Task: estimate the HSE12+SOC result for Ti<sub>2</sub>TaGe [P4/mmm, No. 123].
Answer: calculated band gap 0.0 eV

Q: What does DFT-PBEsol give for the neutral aluminum vacancy (V<sub>Al</sub>) in AgAl [Pmmn, No. 59] (32-atom simulation cell)?
A: The density of states within about 0.4 eV of the Fermi level is 0.267 states/eV per atom.

Q: What does optPBE-vdW give for a (110)-oriented Sc<sub>4</sub>ZrNi<sub>5</sub> surface [P4/mmm, No. 123] (film thickness 8.8 Å)?
A: The density of states within about 0.2 eV of the Fermi level is 0.779 states/eV per atom.

Q: What does HISS give for ZnSnSb<sub>2</sub> [I-42d, No. 122]?
A: The calculated widest gap near the Fermi level is 0.898 eV and the calculated gap between filled and empty levels is 0.898 eV.
As measured, it has a band gap of 0.4 eV.

Q: What does HSE06+D3(BJ) give for a carbon substitutional on sulfur (C<sub>S</sub>) (site 3 of 3) in Ta<sub>2</sub>PdS<sub>6</sub> [C2/m, No. 12] (on 1 of 18 sublattice sites)?
A: The density of states within about 0.4 eV of the Fermi level is 0.165 states/eV per atom.

Task: estimate the DFT-r2SCAN result for a Cl dopant on an O site (Cl_O) in MoTiBa2O6 [I4/mmm] (substitution level 1/18).
Answer: lattice constant a 5.796 Å, lattice constant c 8.047 Å, mean distance from the doped site to its 2 nearest neighbours 2.312 Å and change in volume per atom 4.160 %

Q: What does DFT (LDA) give for a 2D form of InPbClI<sub>2</sub>?
A: The ionization potential is 5.7 eV.

Task: estimate the GAM result for a neutral copper-on-niobium antisite defect (Cu<sub>Nb</sub>) (14-fold site) in Nb<sub>3</sub>Ru<sub>4</sub>Cu [I4/mmm, No. 139] (pure-element reservoirs, 32-atom supercell) (remark: doubtful: it includes the strain energy of another functional's geometry).
Answer: formation energy 1.3 eV

Task: estimate the DFT-PBEsol result for a neutral gold self-interstitial (Au<sub>i</sub>) in ZrAu<sub>3</sub> [Pmmn, No. 59] (32-atom simulation cell).
Answer: density of states within about 0.4 eV of the Fermi level 0.400 states/eV per atom

Q: What does DFT-HSE06 give for Hf substituting for V in VIr3 [Pm-3m] (1 in 8)?
A: The density of states within about 0.4 eV of the Fermi level is 0.328 states/eV per atom.

Q: What does HISS give for a (010)-oriented GaAlS<sub>2</sub>Se surface [Cm, No. 8] (film thickness 9.3 Å) (remark: doubtful: the cells may differ in a second way, such as a distortion that only some of them made, so their differences needn't come from the stated change)?
A: The ionization potential is 7.2 eV.

Task: estimate the WC result for a (10-10)-oriented PbSnSSe surface [R-3m, No. 166] (film thickness 4.8 Å) (remark: doubtful: a label or description may not fit the structure that was computed).
Answer: calculated smallest direct gap 0.691 eV